{"formula": "BaSrPdGa", "sg": "R3m", "case": "(11-20) surface, 6.7 Å film", "xc": "HSE", "D(E) averaged from about 0.2 eV below to about 0.2 eV above EF [states/eV per atom]": 0.619}
{"formula": "MgRuGa", "sg": "Amm2", "case": "(100) facet, film 14.7 angstroms in thickness", "xc": "GGA-PBEsol", "workfunction [eV]": 4.18}
{"formula": "B19 MoPt", "xc": "MACE-MPA-0 (machine-learned potential)", "V/N [A^3/atom]": 15.2}
{"formula": "RbAuS2", "sg": "P4/mbm", "case": "(100) facet, film 15.3 angstroms in thickness", "xc": "optB88-vdW", "theoretical smallest direct gap [eV]": 1.280}
{"formula": "Ag2GeS3", "sg": "Cm", "case": "Pb on the Ag site, site fraction 1/12", "xc": "PBEsol+D3(BJ)", "theoretical largest spacing between adjacent energy levels near the Fermi level [eV]": 0.409, "theoretical gap between the highest occupied and lowest unoccupied levels [eV]": 0.000, "experiment": "undoped Ag2GeS3 (Cmc21): band gap 1.98 eV (optical absorption edge)"}
{"formula": "Cd3Hg4STe6", "sg": "P1", "xc": "r²SCAN", "theoretical gap between the highest occupied and lowest unoccupied levels [eV]": 0.143}
{"formula": "wolframite-type GaNbO4", "case": "(001) facet, film 12.4 angstroms in thickness", "xc": "HISS+SOC", "theoretical E_gap [eV]": 5.08}
{"formula": "Ca2RuAgO6", "sg": "R3", "case": "K on the Ca site (site 1 of 2), site fraction 1/14", "xc": "HSE", "remark": "doubtful: the run may have ended in a false, metastable or unconverged electronic or spin state", "theoretical gap between the highest occupied and lowest unoccupied levels [eV]": 0.000}
{"formula": "Nb5Fe", "sg": "P4/mmm", "xc": "PET-OMat-S (machine-learned potential)", "V/N [A^3/atom]": 17.1}
{"formula": "FeCoPt2", "sg": "Cm", "case": "(010) facet, film 6.7 angstroms in thickness", "xc": "vdW-DF-cx", "remark": "doubtful: it includes the strain energy of another functional's geometry", "specific surface energy [J m⁻²]": 2.71}
{"formula": "Ti3SiO8", "sg": "Immm", "xc": "SCAN", "remark": "doubtful: it includes the strain energy of another functional's geometry", "formation energy referenced to the P42/mnm phases of TiO2 and SiO2 [meV per atom]": 48.17}
{"formula": "MoO2", "sg": "Fm-3m", "case": "(311) facet, film 8.9 angstroms in thickness", "xc": "GGA-PBEsol", "maximum local spin moment [μ_B]": 1.317}
{"formula": "CrRh2", "sg": "P6_3/mmc", "case": "(0001) facet, film 19.1 angstroms in thickness", "xc": "HSE", "remark": "doubtful: it includes the strain energy of another functional's geometry", "specific surface energy [J m⁻²]": 1.34}
{"formula": "Cs2AgRhF6", "sg": "Fm-3m", "xc": "HSE12", "theoretical smallest direct gap [eV]": 4.496}
{"formula": "Zr4PtCu", "sg": "I422", "case": "(100) facet, film 6.6 angstroms in thickness", "xc": "GGA-PBEsol", "D(E) averaged from about 0.2 eV below to about 0.2 eV above EF [states/eV per atom]": 1.094}
{"formula": "ZrSnS3Se", "sg": "P3m1", "case": "Pb substituting for Sn (site 1 of 2), 1 in 6", "xc": "optB88-vdW", "theoretical largest spacing between adjacent energy levels near the Fermi level [eV]": 0.269, "theoretical gap between the highest occupied and lowest unoccupied levels [eV]": 0.269}
{"formula": "BaLaSi2", "sg": "P2_1/m", "case": "Hf on the Ba site, site fraction 1/8", "xc": "HSE", "D(E) averaged from about 0.4 eV below to about 0.4 eV above EF [states/eV per atom]": 0.536}
{"formula": "CaPtGe", "sg": "Imm2", "case": "(100) facet, film 6.5 angstroms in thickness", "xc": "r²SCAN", "theoretical E_gap [eV]": 0.00}
{"formula": "Sc4As3Se", "sg": "Pm-3m", "case": "Cl on the Se site, site fraction 1/4", "xc": "SG4", "D(E) averaged from about 0.4 eV below to about 0.4 eV above EF [states/eV per atom]": 0.272}
{"formula": "CdZn3Sn2O8", "sg": "R-3m", "case": "neutral Cd-on-Sn antisite, 28-atom cell, from the pure elements", "xc": "HSE", "remark": "doubtful: it includes the strain energy of another functional's geometry", "formation energy E_f [eV]": 4.92}
{"formula": "MgSc14Hf", "sg": "P4/mmm", "xc": "HSEsol", "D(E) averaged from about 0.4 eV below to about 0.4 eV above EF [states/eV per atom]": 1.215}
{"formula": "Sn3GeSi2", "sg": "Cm", "case": "Pb on the Sn site (site 2 of 6), site fraction 1/18", "xc": "r²SCAN", "substitution energy [eV]": 0.50}
{"formula": "Ba3SrNb2O9", "sg": "P-3m1", "case": "Lu on the Nb site, site fraction 1/4", "xc": "r2SCAN+rVV10", "total spin moment per cell [μ_B]": 2, "maximum local spin moment [μ_B]": 0.600}
{"formula": "stannite Ag2CdGeSe4", "case": "(100) facet, film 8.8 angstroms in thickness", "xc": "GGA-PBEsol", "electron affinity χ [eV]": 5.00}